SnGeSb2Te5 (Cm, #8), (010) face, film thickness 6.2 Å
functional: vdW-DF-cx
electron affinity (EA): 3.72 eV

InAlN2 (R3m, #160), (11-20) face, film thickness 5.0 Å
functional: PBEsol+D3
electron affinity (EA): 4.42 eV

PbSnS2 (R-3m, #166), (10-10) face, film thickness 5.9 Å
functional: PBEsol
electron affinity (EA): 4.05 eV

Sn2GeSi (R3m, #160), (11-20) face, H-capped slab of thickness 4.3 Å
functional: PBEsol
electron affinity (EA): 3.20 eV

WMoS4 (Pm), sheet, 3 layers
functional: revTPSS
remark: doubtful
electron affinity (EA): 4.26 eV

BiSeI (Pnma), (010) surface, 6.3 Å film
functional: r2SCAN
electron affinity (EA): 4.12 eV
lab value: BiSeI (Pnma): electron affinity 4.1 eV (film, UPS ionisation energy minus the measured optical gap)

CdZnSSe (P3m1), (11-20) surface, 6.1 Å film
functional: PBE
electron affinity (EA): 3.94 eV

Ga3PAs2 (P63mc, #186), (10-10) face, film thickness 6.8 Å
functional: PBE
electron affinity (EA): 3.85 eV

Na2PtO2 (Immm, #71), (010) face, film thickness 4.6 Å
functional: PBE
electron affinity (EA): 2.40 eV

barium zinc fluoride (Cmc21, #36), (010) face, film thickness 14.6 Å
functional: B3LYP
electron affinity (EA): 1.75 eV

WMoO6 (Pm), sheet, 1 layer
functional: r2SCAN
remark: doubtful
electron affinity (EA): 7.11 eV

InGa2P2Sb (P3m1), (11-20) surface, 8.1 Å film
functional: PBEsol
electron affinity (EA): 4.07 eV

Cs2SnBr2I4 (I4/mmm, #139), (101) face, film thickness 13.6 Å
functional: vdW-DF2
electron affinity (EA): 5.19 eV

zinc-blende cadmium telluride (F-43m, #216), (110) face, film thickness 20.6 Å
functional: PBE0@PBE
electron affinity (EA): 3.57 eV
lab value: CdTe (zinc blende, F-43m): electron affinity 4.28 eV (300 K)

Bi5SbTe2Se7, nanosheet
functional: PBEsol
electron affinity (EA): 4.96 eV

tin dioxide, (110)-oriented film, ~7 Å thick, outermost Sn replaced by Zr
functional: LDA
electron affinity (EA): 4.14 eV